Computed values

Formula	Space group	Case	Theory	Remark	Result	experimental value
HfTaB4	P6/mmm	neutral Hf-on-Ta antisite, 54-atom cell, from the pure elements	r²SCAN	-	defect formation enthalpy ΔH_f -1.17 eV	-
Pt5InGe	P4/mmm	Ag substituting for Pt (12-fold site), 1 in 20	r²SCAN	-	ΔE_sub 0.14 eV	-
WMoAl2N4	P3m1	(11-20) surface, 7.5 Å film	r2SCAN+SOC	-	electron work function 3.73 eV	-
Ba2CdSe2F2	P-4m2	-	r²SCAN	-	a-axis length 4.290 angstrom; c lattice constant 9.551 angstrom	-
FeRu5Sn6	C2/m	-	HSE	-	theoretical energy gap 0.00 eV	-
SrPdBi2O6	R3	Cu substituting for Pd, 1 in 4	MACE-MPA-0 (machine-learned potential)	-	ΔE_sub 0.05 eV	-
(010) Li2PbGeS3Se surface	Cm	9.2-Å-thick slab	GGA-PBEsol	-	average distance from each atom to its closest neighbor 2.361 angstrom; film thickness (nucleus to nucleus) 8.116 angstrom; smallest interatomic separation 2.210 angstrom	-
(010) ordered PbS0.25Se0.75 surface	C2/m	4.3-Å-thick slab	DFT-LDA	-	CBM depth below vacuum 3.57 eV	-
TaNb3Se3S3	Pm	-	HSE	-	volume per atom 19.0 Å3/atom	-
CuTa2O6 (copper(II) tantalate)	Imm2	titanium dopant on a tantalum site, 1 of 8 replaced	r²SCAN	-	net μ_spin per cell 3 μ_B; maximum atom-resolved spin moment 0.673 μ_B	-
HfPtS2Se2	P-3m1	bromine dopant on a selenium site, 1 of 8 replaced	MS0	doubtful	net μ_spin per cell 0.998 μ_B	-
V2S3 (vanadium sesquisulfide)	R-3c	(11-20) face, 8.4-Å-thick slab	GGA-PBEsol	-	density of electronic states g(E) within roughly 0.2 eV on either side of the Fermi level 0.758 states/eV per atom; degree of spin polarisation around E_F 13.78 %; maximum atom-resolved spin moment 0.915 μ_B	-
Au2Ag6Sb	Immm	-	PET-MAD-S 1.6 (machine-learned potential)	-	B_0 92 GPa	-
(11-20) NiCu4Al2 surface	R3m	4.0-Å-thick slab	EV93	-	density of electronic states g(E) within roughly 0.2 eV on either side of the Fermi level 0.726 states/eV per atom	-
AlB2-type chromium diboride	-	gallium dopant on a chromium site, 1 of 8 replaced	GGA-PBEsol	-	density of electronic states g(E) within roughly 0.4 eV on either side of the Fermi level 0.606 states/eV per atom; degree of spin polarisation around E_F 40.21 %; net μ_spin per cell 7.889 μ_B; maximum atom-resolved spin moment 1.189 μ_B	-
Sr2CaI6	-	sulfur dopant on an iodine site (next to 2 Ca and 1 Sr) in a sheet, 1 of 18 replaced	HSE	-	CBM depth below vacuum 5.09 eV	-
(010) Ti2HgBr4 surface	C2/m	8.6-Å-thick slab	r²SCAN	-	surface energy σ 0.28 J/m^2	-
Ag3AsO4	R3c	H substituting for O (1-fold site), 1 in 16	PBEsol+D3	doubtful: it includes the strain energy of another functional's geometry	ΔE_sub 2.24 eV	-
Ni4In2Sn5Bi	P-42m	-	HSE	-	volume per atom 20.3 Å3/atom	-
(110) FeCo2 surface	C2/m	6.8-Å-thick slab	PET-OMat-S (machine-learned potential)	-	surface energy σ 2.47 J/m^2	-
Li2IrCl6 (lithium hexachloroiridate(IV))	R-3	-	rVV10	without LO-TO splitting	highest-frequency Γ mode without LO–TO splitting 320 cm^-1	-
Sb2SSeTe	C2/m	two-dimensional structure, 1 ML	HISS	-	VBM depth below vacuum 5.56 eV	-
AlIn8As9	Cm	intermediate defect pair	MS-B86bl	doubtful: it includes the strain energy of another functional's geometry	binding energy E_b of the defect pair (negative for attraction) -0.066 eV	-
Ti4Ni7AgAl4	P-43m	-	EAM (force field)	-	volume per atom 14.5 Å3/atom	-
CaPdGa2Ge	I4mm	neutral boron interstitial defect, 25-atom host supercell	r2SCAN+rVV10	-	density of electronic states g(E) within roughly 0.4 eV on either side of the Fermi level 0.230 states/eV per atom	-
La2NiCuO6	-	thin (11-20)-oriented layer, approx. thickness 11 Å, S instead of the outermost O	DFT-LDA	-	electron work function 6.67 eV	-
(110) Sc5Ag4Al surface	P4/mmm	4.8-Å-thick slab	r²SCAN	-	surface energy σ 1.28 J/m^2	-
AgAlTe2	I-42d	-	HSE	-	theoretical energy gap 2.10 eV	band gap = 2.3 eV
wurtzite MgSe	P63mc	Ca substituting for Mg, 1 in 18	r²SCAN	-	a-axis length 4.252 angstrom; c lattice constant 6.831 angstrom; ⟨d⟩ from the doped site to its 4 NNs 2.791 angstrom; relative change in mean atomic volume 1.657 %	-
AuSnAs	C2	-	HSE	doubtful: it includes the strain energy of another functional's geometry	enthalpy of formation -0.10 eV per atom	-
(100) CsRh2As2 surface	I4/mmm	8.0-Å-thick slab	vdW-DF	-	electron work function 3.50 eV	-
Ni3Au	I4/mmm	lithium dopant on a nickel site (site 1 of 2), 16.7% Li-doped	mBEEF	-	density of electronic states g(E) within roughly 0.4 eV on either side of the Fermi level 0.624 states/eV per atom; degree of spin polarisation around E_F -55.04 %; net μ_spin per cell 3.715 μ_B; maximum atom-resolved spin moment 0.827 μ_B	-